DFT results

Within DFT-PBE, Ta2NbWO8 (C2/m) (C2/m order) is found to have a lattice parameter a of 9.985 Å, a lattice constant b of 5.704 Å, a lattice parameter c of 4.988 Å, a density ρ of 8.963 g/cm³ and an average nearest-neighbor distance ⟨d_NN⟩ of 2.019 Å.
Mn₂FeNi (P4/mmm) was studied in DFT-PBEsol (remark: doubtful), where its lattice parameter a equals 3.423 Å, its lattice parameter c equals 3.498 Å, its density ρ equals 9.094 g/cm³, its average nearest-neighbor distance ⟨d_NN⟩ equals 2.420 Å, its minimum first-shell coordination distance d_min of Mn equals 2.420 Å and its longest Mn–neighbour distance in the first coordination sphere equals 2.447 Å.
Within DFT-PBE, ScInSi₂O₇ (C2) is found to have a lattice parameter a of 6.649 Å, a lattice constant b of 8.673 Å, a lattice parameter c of 4.751 Å, a density ρ of 4.078 g/cm³, an average nearest-neighbor distance ⟨d_NN⟩ of 1.729 Å and a β (conventional cell) of 102.9 °.
CuBiSeTe (R3m) was studied in DFT-PBEsol, where its lattice parameter a equals 4.611 Å, its lattice parameter c equals 19.55 Å, its density ρ equals 6.629 g/cm³ and its average nearest-neighbor distance ⟨d_NN⟩ equals 2.592 Å.
MnFe₂Co (P2/m) (-2% biaxial strain in the (001) plane) was studied in DFT-PBE, where its lattice parameter a equals 2.410 Å, its lattice constant b equals 3.921 Å, its lattice parameter c equals 4.783 Å, its density ρ equals 8.427 g/cm³, its average nearest-neighbor distance ⟨d_NN⟩ equals 2.410 Å and its minimum first-shell coordination distance d_min of Fe equals 2.410 Å.
Experimentally, unstrained SnS (Pnma) has a density of 5.27 g/cm³. beta-SnS (Cmcm) (-2.4% uniaxial strain along [001]) was studied in rev-vdW-DF2, where its lattice parameter a equals 4.133 Å, its lattice constant b equals 11.55 Å, its lattice parameter c equals 4.003 Å, its density ρ equals 5.242 g/cm³, its average nearest-neighbor distance ⟨d_NN⟩ equals 2.608 Å and its minimum first-shell coordination distance d_min of S equals 2.608 Å.
Experiment gives CuO (monoclinic, C2/c) a density of 6.4 g/cm³ (298 K). Within rVV10, cupric oxide (P4/nmm) is found to have a lattice parameter a of 3.871 Å, a lattice parameter c of 3.233 Å, a density ρ of 5.454 g/cm³ and an average nearest-neighbor distance ⟨d_NN⟩ of 1.963 Å.
Sn₂Ge₃Si₃ (Cm) (+1% uniaxial strain along [100]) was studied in DFT-PBE, where its lattice parameter a equals 13.89 Å, its lattice constant b equals 4.148 Å, its lattice parameter c equals 7.189 Å, its density ρ equals 4.393 g/cm³, its average nearest-neighbor distance ⟨d_NN⟩ equals 2.488 Å and its minimum first-shell coordination distance d_min of Ge equals 2.397 Å.
Fe₇O₈ (R3̄m) (-1.5% uniaxial strain along [0001]) was studied in DFT-PBEsol, where its lattice parameter a equals 5.879 Å, its lattice parameter c equals 14.75 Å, its density ρ equals 5.854 g/cm³, its average nearest-neighbor distance ⟨d_NN⟩ equals 2.066 Å, its minimum first-shell coordination distance d_min of Fe equals 2.041 Å and its longest Fe–neighbour distance in the first coordination sphere equals 2.108 Å.
dicalcium ruthenate (Cmce) was studied in DFT-PBEsol, where its lattice parameter a equals 12.45 Å, its lattice constant b equals 5.235 Å, its lattice parameter c equals 5.238 Å, its density ρ equals 4.771 g/cm³ and its average nearest-neighbor distance ⟨d_NN⟩ equals 2.053 Å.
Within DFT-PBEsol, Si₅C₃Ge₂ (R3m) is found to have a lattice parameter a of 3.501 Å, a lattice parameter c of 43.26 Å, a density ρ of 3.489 g/cm³, an average nearest-neighbor distance ⟨d_NN⟩ of 2.051 Å, a minimum first-shell coordination distance d_min of Ge of 1.993 Å and a longest Ge–neighbour distance in the first coordination sphere of 2.348 Å.
Within DFT-PBEsol, VFeC (P3m1) (+1.6% uniaxial strain along [0001]) is found to have a lattice parameter a of 2.844 Å, a lattice parameter c of 4.233 Å, a density ρ of 6.653 g/cm³, an average nearest-neighbor distance ⟨d_NN⟩ of 1.931 Å, a minimum first-shell coordination distance d_min of C of 1.898 Å and a longest C–neighbour distance in the first coordination sphere of 1.996 Å.
Al3P2As (P3m1) (-1.5% uniaxial strain along [1-100]) was studied in DFT-PBE, where its lattice parameter a equals 3.899 Å, its lattice parameter c equals 19.45 Å, its density ρ equals 2.797 g/cm³, its average nearest-neighbor distance ⟨d_NN⟩ equals 2.397 Å, its minimum first-shell coordination distance d_min of As equals 2.427 Å and its longest As–neighbour distance in the first coordination sphere equals 2.481 Å.
Measurements on SiO2 (hexagonal) find a density of 2650 kg/m³ (298 K). Within DFT-PBEsol, silica (Pccn) is found to have a lattice parameter a of 4.734 Å, a lattice constant b of 8.095 Å, a lattice parameter c of 8.642 Å, a density ρ of 2.410 g/cm³ and an average nearest-neighbor distance ⟨d_NN⟩ of 1.616 Å.
Mg₂CdZn₂O₅ (R3m) (-3% uniaxial strain along [0001]) was studied in DFT-r2SCAN, where its lattice parameter a equals 3.308 Å, its lattice parameter c equals 39.58 Å, its density ρ equals 4.939 g/cm³, its average nearest-neighbor distance ⟨d_NN⟩ equals 1.968 Å, its minimum first-shell coordination distance d_min of O equals 1.935 Å and its longest O–neighbour distance in the first coordination sphere equals 2.197 Å.
TaNb₅C₂N₄ (C2/m) (+0.8% biaxial strain in the (010) plane) was studied in DFT-r2SCAN, where its lattice parameter a equals 16.50 Å, its lattice constant b equals 3.107 Å, its lattice parameter c equals 5.480 Å, its density ρ equals 9.092 g/cm³, its average nearest-neighbor distance ⟨d_NN⟩ equals 2.191 Å and its minimum first-shell coordination distance d_min of C equals 2.169 Å.
Ba2HfMnO6 (P4/mmm) was studied in PBE+U, where its lattice parameter a equals 4.141 Å and its lattice parameter c equals 8.074 Å.
Ca₂SiCO₆ (R32) (+2.4% biaxial strain in the (0001) plane) was studied in DFT-PBE, where its lattice parameter a equals 5.391 Å, its lattice parameter c equals 16.54 Å, its density ρ equals 2.588 g/cm³, its average nearest-neighbor distance ⟨d_NN⟩ equals 1.629 Å, its minimum first-shell coordination distance d_min of C equals 1.309 Å and its longest C–neighbour distance in the first coordination sphere equals 1.309 Å.
Ga₄P₃As (Amm2) was studied in DFT (LDA), where its lattice parameter a equals 3.854 Å, its lattice constant b equals 7.708 Å, its lattice parameter c equals 10.89 Å, its density ρ equals 4.584 g/cm³ and its average nearest-neighbor distance ⟨d_NN⟩ equals 2.347 Å.
As measured, CeRu4P12 (filled skutterudite, Im-3) at ambient pressure has a = 8.038 Å. Within DFT (LDA), CeRu4P12 (Im-3) (at 8 GPa) is found to have a lattice parameter a of 7.866 Å, a density ρ of 6.251 g/cm³, an average nearest-neighbor distance ⟨d_NN⟩ of 2.318 Å, a minimum first-shell coordination distance d_min of Ru of 2.291 Å, a longest Ru–neighbour distance in the first coordination sphere of 2.291 Å and a volumetric strain of -3.834 %.
Si₃P₄ (P6₃/m) (at 2 GPa) was studied in DFT-PBE, where its lattice parameter a equals 9.711 Å, its lattice parameter c equals 3.658 Å, its density ρ equals 2.314 g/cm³, its average nearest-neighbor distance ⟨d_NN⟩ equals 2.243 Å, its minimum first-shell coordination distance d_min of P equals 2.241 Å and its longest P–neighbour distance in the first coordination sphere equals 2.251 Å.
Within PBE+U, Mg₃Co₃MnO₈ (R3̄m) is found to have a lattice parameter a of 5.997 Å and a lattice parameter c of 14.76 Å.
Ag₂TaNbO₆ (R3) was studied in DFT-PBE, where its lattice parameter a equals 5.569 Å, its lattice parameter c equals 13.98 Å, its density ρ equals 7.768 g/cm³, its average nearest-neighbor distance ⟨d_NN⟩ equals 2.033 Å, its minimum first-shell coordination distance d_min of Nb equals 1.925 Å and its longest Nb–neighbour distance in the first coordination sphere equals 2.110 Å.
Experimentally, Na4IrO4 (I4/m) has a = 7.184, c = 4.725 Å (tetragonal, 300 K, powder XRD). Within DFT-PBEsol, Na₄IrO₄ (I4/m) is found to have a lattice parameter a of 7.090 Å, a lattice parameter c of 4.697 Å, a density ρ of 4.897 g/cm³, an average nearest-neighbor distance ⟨d_NN⟩ of 2.084 Å, a minimum first-shell coordination distance d_min of Na of 2.295 Å and a longest Na–neighbour distance in the first coordination sphere of 2.495 Å.
Within DFT-PBEsol, InGaP₂ (Pmn2₁) is found to have a lattice parameter a of 3.989 Å, a lattice constant b of 8.020 Å, a lattice parameter c of 5.650 Å, a density ρ of 4.529 g/cm³, an average nearest-neighbor distance ⟨d_NN⟩ of 2.396 Å and a minimum first-shell coordination distance d_min of In of 2.516 Å.
Within PBE+D3(BJ), Hf₃VS₈ (P2/m) (-1% uniaxial strain along [010]) is found to have a lattice parameter a of 6.120 Å, a lattice constant b of 3.485 Å, a lattice parameter c of 11.39 Å, a density ρ of 5.762 g/cm³, an average nearest-neighbor distance ⟨d_NN⟩ of 2.477 Å and a minimum first-shell coordination distance d_min of V of 2.411 Å.
In the lab, unstrained TiMn2 (P63/mmc) shows a = 4.833, c = 7.938 Å (diffraction). Within DFT-PBE, TiMn₂ (P6₃/mmc) (-2% biaxial strain in the (0001) plane) is found to have a lattice parameter a of 4.634 Å, a lattice parameter c of 7.965 Å, a density ρ of 7.072 g/cm³, an average nearest-neighbor distance ⟨d_NN⟩ of 2.436 Å, a minimum first-shell coordination distance d_min of Ti of 2.723 Å and a longest Ti–neighbour distance in the first coordination sphere of 2.967 Å.
Within DFT-PBEsol, RuNbO₄ (Cmmm) (+2% biaxial strain in the (001) plane) is found to have a lattice parameter a of 6.627 Å, a lattice constant b of 6.731 Å, a lattice parameter c of 3.001 Å, a density ρ of 6.401 g/cm³, an average nearest-neighbor distance ⟨d_NN⟩ of 1.998 Å and a minimum first-shell coordination distance d_min of Nb of 1.990 Å.
Y₂AgGa (P4/mmm) (at 3 GPa) was studied in DFT-PBEsol, where its lattice parameter a equals 3.443 Å, its lattice parameter c equals 7.293 Å, its density ρ equals 6.826 g/cm³, its average nearest-neighbor distance ⟨d_NN⟩ equals 3.033 Å, its minimum first-shell coordination distance d_min of Ag equals 3.060 Å and its longest Ag–neighbour distance in the first coordination sphere equals 3.060 Å.
Experiment gives ZrSiO4 (zircon, I41/amd) at ambient pressure a density of 4.7 g/cm³ (298 K). Within DFT-PBE, ZrSiO4 (R-3m) (at 6 GPa) is found to have a lattice parameter a of 5.398 Å, a lattice parameter c of 30.77 Å, a density ρ of 2.352 g/cm³, an average nearest-neighbor distance ⟨d_NN⟩ of 1.729 Å, a minimum first-shell coordination distance d_min of Zr of 1.887 Å and a longest Zr–neighbour distance in the first coordination sphere of 1.972 Å.
Within DFT (LDA), Li₂N₂S₃O₃ (C2) (-1% uniaxial strain along [100]) is found to have a lattice parameter a of 9.116 Å, a lattice constant b of 5.125 Å, a lattice parameter c of 6.196 Å, a density ρ of 2.472 g/cm³, an average nearest-neighbor distance ⟨d_NN⟩ of 1.530 Å and a minimum first-shell coordination distance d_min of Li of 1.992 Å.
GeSi₁₅ (Amm2) (+0.5% biaxial strain in the (010) plane) was studied in DFT-r2SCAN, where its lattice parameter a equals 7.755 Å, its lattice constant b equals 7.694 Å, its lattice parameter c equals 10.95 Å, its density ρ equals 2.511 g/cm³, its average nearest-neighbor distance ⟨d_NN⟩ equals 2.360 Å and its minimum first-shell coordination distance d_min of Ge equals 2.395 Å.